Computed values

According to PET-MAD-S 1.6 (machine-learned potential), SrPSe3 (P21/c) (+0.75% biaxial strain in the (001) plane) has a volume per atom of 27.6 Å3/atom. Experimentally, unstrained SrPSe3 (P21/c) has a volume of 26.68 Å³/atom (diffraction).
According to DFT-PBEsol, the tantalum tungsten carbide Ta3WC2 (P3m1) has a N(E) within ~0.4 eV of EF of 0.311 states/eV per atom.
At the DFT-PBE level, Hg2Zn5S6Se (R3m) (-1.5% biaxial strain in the (0001) plane) shows a strain along the (0001) plane normal of 1.006 %.
At the non-SCC DFTB (tight binding) level, orthorhombic tridymite (SiO2) (C2221) (+4.5% uniaxial strain along [010]) shows a volume per atom of 14.2 Å3/atom. Experiment gives unstrained SiO2 (C2221) a volume of 15.08 Å³/atom (diffraction).
According to rev-vdW-DF2, the niobium molybdenum selenide Nb3MoSe8 (Pmm2) (-3% biaxial strain in the (010) plane) has a longest Mo–X distance (X = first-shell neighbor) of 2.548 angstrom and a strain along the (010) plane normal of 1.889 %.
At the DFT-PBEsol level, zinc-blende CdS (F-43m) (+3% uniaxial strain along [001]) (remark: without LO-TO splitting) shows a top zone-centre optical mode of 238 cm-1. Experiment gives CdS (F-43m) a highest zone-centre phonon of 246 cm⁻¹ (film, 4.1 nm, 100 K, in situ resonant Raman).
According to SCAN, ordered Fe2As0.5P0.5 (P4mm) has a N(E) within ~0.4 eV of EF of 0.674 states/eV per atom and a largest on-site spin moment of 2.565 Bohr magnetons.
According to DFT-PBE, intermetallic Al2Cu (P-3m1) (-1% biaxial strain in the (0001) plane) has a N(E) within ~0.2 eV of EF of 0.220 states/eV per atom and an average Fermi velocity of 10.75 10⁵ m/s.
At the DFT-PBEsol level, intermetallic Ti2Ni2Cu2Al9 (P3m1) shows a ΔEf of -0.28 eV per atom.
According to MS2, ordered Ga0.5Al0.5P0.5Sb0.5 (R3m) has a theoretical energy band gap of 0.59 eV.
According to r²SCAN+rVV10, ordered Cd0.5Zn0.5S (Ima2) (-3% biaxial strain in the (100) plane) has an orientationally averaged effective hole mass (harmonic average) of 0.428 m_0.
According to HSE06@PBE, Li2TaNbO6 (R-3) has a theoretical direct band gap of 4.931 eV.
According to GW (G0W0@PBE), ScAlP2 (P3m1) (on the lattice of GaAlP2) has a theoretical energy band gap of 2.36 eV.
At the rev-vdW-DF2 level, the yttrium gold aluminum selenide Y2AuAlSe5 (P3m1) shows a theoretical energy band gap of 0.00 eV.
According to DFT-PBE, ordered In0.5Ga1.5O3 (Cm) (-3% biaxial strain in the (010) plane) has a theoretical direct band gap of 1.834 eV. When In0.5Ga1.5O3 (alloy, monoclinic beta-Ga2O3 type (dominant), C2/m) is measured, the band gap is 4.55 eV (film).
According to DFT-PBEsol, ordered GaP0.5As0.5 (P3m1) (+3% shear strain between [11-20] and [1-100]) has a mean nearest-neighbour distance of 2.378 angstrom, a d_min(Ga–first shell) of 2.365 angstrom and a longest Ga–X distance (X = first-shell neighbor) of 2.454 angstrom.